First-principles data

formula  space group  system  functional  remark  volume [Å³ per atom]  measured
beta-CoAl  -  -1.5% (001) biaxial strain  PET-OMAD-S (machine-learned potential)  -  11  -
zinc-blende AlAs  F-43m, No. 216  uniaxial strain ∥ [001]: -0.5%  PBE+D3  doubtful  23  unstrained AlAs (F-43m): volume = 22.67 Å³/atom (diffraction)
MgO  Fm-3m  -  PET-OMAD-S (machine-learned potential)  -  9  volume = 9.35 Å³/atom (300 K, diffraction)
breithauptite (NiSb)  P63/mmc  -  TPSS  -  17  volume = 17.28 Å³/atom (diffraction)
intermetallic BaLi5  P6/mmm, No. 191  -  PBEsol  -  28  -
intermetallic CdMg2Bi2  P-3m1, No. 164  -  PET-MAD-S 1.6 (machine-learned potential)  -  29  -
antifluorite Rb2Se  Fm-3m, No. 225  -0.75% (001) biaxial strain  PBEsol  -  41  unstrained Rb2Se (Fm-3m): volume = 42.97 Å³/atom (diffraction)
hexagonal La2O3  P-3m1  at 7.5 GPa  PBEsol  -  15  La2O3 (Ia-3) at ambient pressure: volume = 18.62 Å³/atom (diffraction)
cubic BAs  F-43m  -1.2% biaxial strain in the (110) plane  MACE-MPA-0 (machine-learned potential)  -  14  unstrained BAs (F-43m): volume = 13.63 Å³/atom (diffraction)
Ga2AlP2Sb  I-4m2  -  PET-OMat-S (machine-learned potential)  -  24  -
hcp Mg  P6_3/mmc, No. 194  +3% (10-10) biaxial strain  PET-OMAD-S (machine-learned potential)  -  23  unstrained Mg (P63/mmc): volume = 23.24 Å³/atom (diffraction)
intermetallic Ti2RuCu  P4/mmm, No. 123  -  LDA  -  14  -